How well do first-principles methods describe BaTiO3 (Amm2)?

### Highest zone-center phonon (calculated without LO-TO splitting)
| source | value | notes |
|---|---|---|
| r2SCANh | 557 cm⁻¹ | calculated |
| DFT-r2SCAN | 545 cm⁻¹ | calculated |
| revPBE | 575.1 cm⁻¹ | calculated |
| DFT-PBE | 550.8 cm⁻¹ | calculated |
| DFT-PBEsol | 519.8 cm⁻¹ | calculated |
| r2SCAN+D3(BJ)-ATM | 538.5 cm⁻¹ | calculated |
| PET-OMat-S (machine-learned potential) | 556.9 cm⁻¹ | calculated |
| SevenNet-l3i5 (machine-learned potential) | 553 cm⁻¹ | calculated |
| expt. | 532 cm⁻¹ | Raman scattering |

### Volume
| source | value | notes |
|---|---|---|
| DFT (LDA) | 12.38 Å³/atom | calculated |
| DFT-PBEsol | 12.78 Å³/atom | calculated |
| PW91 | 13.32 Å³/atom | calculated |
| AM05 | 12.88 Å³/atom | calculated |
| r2SCANh | 12.94 Å³/atom | calculated |
| DFT-PBE | 13.49 Å³/atom | calculated |
| PET-MAD-S 1.6 (machine-learned potential) | 13.02 Å³/atom | calculated |
| MS2 | 12.83 Å³/atom | calculated |
| optPBE-vdW | 13.37 Å³/atom | calculated |
| PET-OMAD-S+D3(BJ) (machine-learned potential) | 12.4 Å³/atom | calculated |
| PBEsol+D3(BJ)-ATM | 12.38 Å³/atom | calculated |
| DFT-r2SCAN | 13.02 Å³/atom | calculated |
| PET-OMat-S+D3(BJ) (machine-learned potential) | 13.14 Å³/atom | calculated |
| RPBE | 14.03 Å³/atom | calculated |
| expt. | 12.87 Å³/atom | diffraction |
| expt. | 12.87 Å³/atom | diffraction |

### Bulk modulus
| source | value | notes |
|---|---|---|
| DFT-r2SCAN | 111 GPa | calculated |
| expt. | 116 GPa | orthorhombic perovskite, 225 K, high-pressure neutron powder diffraction |